Simulation summary

## BaLaAu4 (P6/mmm, No. 191), (11-20) surface, 7.1 Å film
HISS results
calculated electronic band gap: 0.00 eV

## MnNi5Zn6 (Immm)
HSE results
calculated electronic band gap: 0.00 eV

## SrPt2CuGa (I-4m2, No. 119)
HISS results
calculated electronic band gap: 0.00 eV

## RbK2MoSe4 (I-42m, No. 121)
r²SCAN results
calculated electronic band gap: 0.00 eV

## BaIrNiSi2 (I-4m2, No. 119)
HSE results
calculated electronic band gap: 0.00 eV

## YPt2In, (010)-oriented film, about 9 Å thick (on the ordered crystal's own axes), with Ga for the outermost In
HSE results
calculated electronic band gap: 0.00 eV

## CsS3 (P-1, No. 2)
HSE results
calculated electronic band gap: 2.83 eV

## WRh (Pmma), (100) surface, 13.2 Å film
GGA-PBEsol results
calculated electronic band gap: 0.00 eV
lab value: bulk WRh (phase not stated): band gap = 0 eV (a metal, no gap)

## HfGaAl (P4/nmm, No. 129), (100) surface, 3.8 Å film
r²SCAN+SOC results
calculated electronic band gap: 0.00 eV

## Fr2Ag4Cu2Te3S (Cm)
GGA-PBEsol results
calculated electronic band gap: 1.50 eV

## Pt8Ge (I4/mmm, No. 139)
HSE results
calculated electronic band gap: 0.00 eV

## Ta5W4Pt (P4/mmm, No. 123), (101) surface, 12.7 Å film
HSE results
calculated electronic band gap: 0.00 eV

## silver(II) sulfate (AgSO4) (I-4, No. 82), (100) surface, 11.7 Å film
HSE results
calculated electronic band gap: 0.00 eV

## Ti2GeO6 (P42/mnm, No. 136)
LDA results
calculated electronic band gap: 1.24 eV

## CuSn2GaO4 (C2/m, No. 12), (100) surface, 5.6 Å film
HSE results
calculated electronic band gap: 3.00 eV

## Ba2VS4 (I4/mmm, No. 139)
HSE results
calculated electronic band gap: 0.00 eV

## CdZnSe2 (Pmn21)
HSE results
calculated electronic band gap: 1.81 eV
lab value: CdZnSe2 (alloy, F-43m): band gap = 2.1 eV (experimental value quoted from Adachi's 2009 compilation)

## BaRhPt2Ga4 (R-3m), (10-10) surface, 6.1 Å film
HSE results
calculated electronic band gap: 0.00 eV

## MgRhPdZn (F-43m, No. 216), (110) surface, 4.3 Å film
HSE results
calculated electronic band gap: 0.00 eV

## Ga4AlN2As3 (Cm, No. 8)
HSE results
calculated electronic band gap: 0.00 eV

## ScAu3 (Pmmn), (100) surface, 4.8 Å film
r²SCAN results
calculated electronic band gap: 0.00 eV

## Cs3NaAu2As2 (Pm, No. 6)
HSE results
calculated electronic band gap: 1.28 eV

## TiMnFePt (F-43m, No. 216), (110) surface, 8.5 Å film
LDA results
calculated electronic band gap: 0.00 eV

## NbInS2 (P-6m2, No. 187)
GGA-PBEsol results
calculated electronic band gap: 0.00 eV